Simulation summary

Task: estimate the DFT (PBE) result for VScH2 (Pmmm).
Answer: density 3.902 g/cm3, mean nearest-neighbour distance 1.846 angstrom, a-axis length 2.921 angstrom, lattice parameter b 3.071 angstrom, c 4.646 angstrom and average distance from the V site to its 4 nearest neighbors 1.795 angstrom

Task: estimate the PET-MAD-S 1.6 (machine-learned potential) result for In3PSb2 (I-4m2) (+0.5% biaxial strain in the (001) plane) (remark: without LO-TO splitting).
Answer: highest-frequency Γ mode without LO–TO splitting 272 cm⁻¹

Q: What does PBE+U give for V6Li5O12 (P-1)?
A: The a-axis length is 5.899 angstrom, the lattice parameter b is 6.620 angstrom and the c is 6.781 angstrom.

Q: What does DFT-LDA give for GeCSi4N8 (R3m)?
A: The density is 4.407 g/cm3, the mean nearest-neighbour distance is 1.678 angstrom, the a-axis length is 5.490 angstrom, the c is 13.38 angstrom and the average distance from the C site to its 6 nearest neighbors is 1.913 angstrom.

Task: estimate the GFN1-xTB (tight binding) result for ordered Ge0.25Si0.75 (P3m1).
Answer: mean atomic volume 22.6 A^3/atom

Q: What does HSE06@PBE give for TaYO4 (P21) (+2% (001) biaxial strain, out-of-plane dimension fixed)?
A: The computed Eg is 4.99 eV.
Experimentally, unstrained TaYO4 (phase not stated) has an optical gap of 5.1 eV (absorbance spectrum).

Task: estimate the DFT (PBEsol) result for Sb3GaAs4 (P3m1) (at a pressure of 2 GPa).
Answer: N(E) within ~0.2 eV of EF 0.325 states/eV per atom

Task: estimate the revPBE result for RuHfSr2O6 (I4/m) (uniaxial [110] strain of -1.2%).
Answer: N(E) within ~0.2 eV of EF 0.279 states/eV per atom, spin polarisation near the Fermi level -99.06 % and max. atomic spin moment ms 1.343 μB

Task: estimate the PBE+U result for Sn5Co6Gd3 (Immm).
Answer: mean atomic volume 18.7 A^3/atom

Task: estimate the DFT-LDA result for a 2D slab of PbO (using the SnO cell parameters).
Answer: EA 2.12 eV

Task: estimate the DFT (PBE) result for WMo3O12 (Pm) (+1.5% biaxial strain in the (001) plane).
Answer: CBM effective mass 1.08 m0

Task: estimate the PET-OMat-S (machine-learned potential) result for ordered RuGe0.25Si0.75 (R3) (+4.5% (11-20) biaxial strain, out-of-plane dimension fixed).
Answer: total energy per atom referenced to zero strain 66.86 meV atom⁻¹ and mean in-plane stress σ∥ (positive = tensile) 15.65 GPa

Task: estimate the DFT (PBEsol) result for AlRu2Ti (P4/mmm) (uniaxial [001] strain of +3%).
Answer: N(E) within ~0.2 eV of EF 0.614 states/eV per atom, average vF 3.919 10⁵ m/s, total energy per atom referenced to zero strain 11.28 meV atom⁻¹ and uniaxial normal stress (compression negative) 8.604 GPa

Q: What does PET-OMat-S (machine-learned potential) give for Ni2WTiSi4 (P2/m) (remark: without LO-TO splitting)?
A: The highest-frequency Γ mode without LO–TO splitting is 423 cm⁻¹.

Q: What does DFT (PBE) give for NiCoSi2 (P4/mmm)?
A: The N(E) within ~0.2 eV of EF is 0.531 states/eV per atom and the average vF is 4.030 10⁵ m/s.

Q: What does HSE06+D3(BJ)-ATM give for ordered Hf0.25Ti0.75O2 (C2/m) (uniaxially strained by +1.6% along [001], zero transverse strain)?
A: The computed lowest direct bandgap is 3.439 eV.

Task: estimate the GFN1-xTB (tight binding) result for ordered WS0.75Se1.25 (Pm) (+2.4% shear, axes [010] and [001]).
Answer: computed Eg 1.44 eV

Task: estimate the DFT (PBE) result for CdCs2Se2O6 (R-3m) (biaxially strained by +0.75% in the (10-10) plane).
Answer: CBM effective mass 0.64 m0

Q: What does GLLB-SC give for Ti2ZrHfO8 (Cm) (+3.38% shear, axes [010] and [100]) (remark: doubtful)?
A: The CBM effective mass is 2.87 m0.

Q: What does WC give for Mn3Se2 (P4mm) (+2.25% shear strain between [100] and [001])?
A: The N(E) within ~0.2 eV of EF is 0.916 states/eV per atom, the spin polarisation near the Fermi level is -20.17 % and the max. atomic spin moment ms is 3.168 μB.

Q: What does MACE-MPA-0 (machine-learned potential) give for ordered Ca0.75Sr0.25 (Pm-3m)?
A: The speed of sound (longitudinal, polycrystalline) is 3.611 km/s, the polycrystalline shear wave velocity is 1.886 km/s and the Debye temperature from elastic wave velocities is 176.0 K.

Task: estimate the MACE-MPA-0 (machine-learned potential) result for HgCdPBr (Pmm2) (remark: without LO-TO splitting).
Answer: highest-frequency Γ mode without LO–TO splitting 358 cm⁻¹

Q: What does PBE+D3(BJ) give for HgPbSeTe (P63mc) (biaxially strained by +0.8% in the (0001) plane) (remark: without LO-TO splitting)?
A: The highest-frequency Γ mode without LO–TO splitting is 156 cm⁻¹.

Q: What does PET-OMat-S (machine-learned potential) give for Sn2NiAg (P-3m1)?
A: The ΔHf is -0.11 eV/atom.

Task: estimate the DFT (r2SCAN) result for ordered Mg0.25Zn0.75O (Pmm2) (uniaxial [100] strain of +1.6%).
Answer: mean atomic volume 11.9 A^3/atom

Task: estimate the DFT (PBEsol) result for AlSc4YN6 (Cm).
Answer: mean atomic volume 11.3 A^3/atom

Q: What does DFT (PBEsol) give for Bi2Zn3 (Pn-3m) (using the Zn3Sb2 cell parameters)?
A: The N(E) within ~0.2 eV of EF is 0.218 states/eV per atom.

Task: estimate the DFT (PBE) result for PbBaH6 (R-3m) (at a pressure of 16 GPa) (remark: doubtful: the gap is so narrow that the bands may be crossed or inverted).
Answer: computed lowest direct bandgap 1.691 eV

Q: What does HSEsol give for a 2D slab of WTe2 (biaxial in-plane strain ε = +1%)?
A: The ionisation energy is 5.09 eV.

Q: What does DFT (PBEsol) give for Co3Sn2S2 (R-3m) (-3% biaxial strain in the (11-20) plane)?
A: The a-axis length is 5.215 angstrom, the c is 12.58 angstrom, the density is 7.819 g/cm3, the mean nearest-neighbour distance is 2.255 angstrom, the minimum first-shell coordination distance d_min of S is 2.116 angstrom and the maximum first-shell S–neighbour separation r_max is 2.131 angstrom.
Experimentally, unstrained Co3Sn2S2 (rhombohedral, R-3m) has a density of 7.23 g/cm³ (calculated from lattice parameters). Experimentally, unstrained Co3Sn2S2 (shandite, R-3m) has a = 5.375 Å (X-ray diffraction).

Task: estimate the DFT (PBE) result for TiRuSr2O6 (P4/mmm) (biaxially strained by +0.8% in the (001) plane).
Answer: mean atomic volume 12.4 A^3/atom

Task: estimate the SevenNet-0+D3(BJ) (machine-learned potential) result for Lu4GaNbO10 (Cc).
Answer: bulk modulus B0 89 GPa